Computed values

Within SevenNet-l3i5 (machine-learned potential), BaZrSe2 (P6_3/mmc) is found to have a volume per atom of 26.7 Å³ per atom.
As measured, As2O3 (P21/c) has a volume of 16.25 Å³/atom (100 K, diffraction). Within MACE-MPA-0 (machine-learned potential), As2O3 (arsenious oxide) (P31c) is found to have a volume per atom of 18.9 Å³ per atom.